{"formula": "NiSe", "sg": "No. 131", "xc": "r2SCAN meta-GGA", "remark": "doubtful: the average over energy may be far from the value at the Fermi level itself, and can even change the other way", "density of states within about 0.2 eV of the Fermi level [states/eV per atom]": 0.526}
{"formula": "Li2TaSbO6", "sg": "No. 146", "xc": "HSE06@PBE", "theoretical band gap [eV]": 4.99}
{"formula": "zinc-blende CuCl", "sg": "F-43m", "case": "+0.75% biaxial strain in the (110) plane", "xc": "GFN1-xTB (tight binding)", "volume [Å³/atom]": 21.0, "measured": "unstrained CuCl (F-43m): volume = 19.90 Å³/atom (diffraction)"}
{"formula": "Ge3SiO8", "sg": "No. 10", "case": "biaxially strained by +1.6% in the (010) plane", "xc": "rigid-ion Morse (force field)", "volume [Å³/atom]": 9.3}
{"formula": "ScCu2GaO4", "sg": "P312", "case": "+1.5% biaxial strain in the (0001) plane", "xc": "PET-OMAD-S (machine-learned potential)", "volume [Å³/atom]": 12.0}
{"formula": "ScIn2GaO6", "sg": "No. 146", "xc": "r2SCAN meta-GGA", "electron effective mass [m_e]": 0.30}
{"formula": "Ni3Cu4", "sg": "No. 139", "case": "4 GPa", "xc": "r2SCAN meta-GGA", "density of states within about 0.2 eV of the Fermi level [states/eV per atom]": 0.739, "spin polarisation near the Fermi level [%]": -40.64, "largest spin moment on one atom [μB]": 0.556}
{"formula": "AlN", "sg": "F-43m", "case": "+0.8% biaxial strain in the (001) plane", "xc": "DFT (PBEsol)", "remark": "without LO-TO splitting", "highest zone-center phonon [cm-1]": 648, "measured": "AlN (F-43m): highest zone-centre phonon = 646 cm⁻¹ (film, infrared spectroscopic ellipsometry)"}
{"formula": "LiNbP3O10H", "sg": "No. 5", "xc": "MACE-MPA-0 (machine-learned potential)", "volume [Å³/atom]": 16.8}
{"formula": "VO2", "sg": "No. 136", "case": "constrained to the SnO2 lattice", "xc": "WC", "magnetic moment [μB/atom]": 0.33}
{"formula": "PtNiSi", "sg": "No. 194", "xc": "SevenNet-l3i5 (machine-learned potential)", "elastic constant C44 [GPa]": 45.13, "Poisson's ratio (Hill average)": 0.398, "longitudinal speed of sound in a polycrystal [km/s]": 4.991, "transverse speed of sound in a polycrystal [km/s]": 2.054, "elastic Debye temperature [K]": 295.9}
{"formula": "Pb2CdSn3Te6", "sg": "No. 123", "case": "+0.5% [110] uniaxial strain", "xc": "DFT (PBEsol)", "energy relative to the unstrained cell [meV/atom]": 0.128, "uniaxial stress, positive in tension [GPa]": 0.551}
{"formula": "CaFeOS", "sg": "No. 36", "case": "biaxially strained by -0.5% in the (001) plane", "xc": "DFT (PBE)", "volume [Å³/atom]": 16.8, "measured": "unstrained CaFeOS (P63mc): volume = 17.29 Å³/atom (293 K, diffraction)"}
{"formula": "ScNbO4", "sg": "No. 119", "xc": "DFT (PBEsol)", "volume [Å³/atom]": 13.0}
{"formula": "MnSe", "sg": "No. 194", "case": "+1% [0001] uniaxial strain", "xc": "HSEsol", "theoretical smallest direct gap [eV]": 2.354, "largest spin moment on one atom [μB]": 4.344, "measured": "MnSe (F-43m): band gap = 3.4 eV (film)"}
{"formula": "tetrataenite (NiFe)", "case": "biaxially strained by -0.5% in the (001) plane", "xc": "EAM (force field)", "volume [Å³/atom]": 11.3, "measured": "unstrained NiFe (P4/mmm): volume = 11.49 Å³/atom (diffraction)"}
{"formula": "CSi5", "sg": "No. 156", "xc": "DFT (PBE)", "formation energy [eV/atom]": 0.27}
{"formula": "CaHfPt10", "sg": "No. 191", "xc": "PET-OMat-S (machine-learned potential)", "formation energy [eV/atom]": -0.45}
{"formula": "ScInSe2Te", "case": "freestanding sheet", "xc": "DFT (PBEsol)", "remark": "without LO-TO splitting", "highest zone-center phonon [cm-1]": 266}
{"formula": "Sn3N4", "sg": "No. 220", "xc": "DFT (PBEsol)", "Poisson's ratio (Hill average)": 0.279, "Vickers hardness (empirical estimate) [GPa]": 5.960, "measured": "Sn3N4 (Fd-3m): Vickers hardness = 11 GPa (load 1 N)"}
{"formula": "Ba4Te3Se", "sg": "Pm-3m", "xc": "HSE06 hybrid DFT", "theoretical smallest direct gap [eV]": 2.107}
{"formula": "VMoSeTe3", "sg": "No. 164", "xc": "RPBE", "magnetic moment [μB/atom]": 0.16}
{"formula": "HfZrGe2O8", "sg": "P2", "xc": "PBEsol+U", "electron effective mass [m_e]": 0.61}
{"formula": "TaVCN", "sg": "No. 160", "xc": "DFT (PBEsol)", "volume [Å³/atom]": 9.8}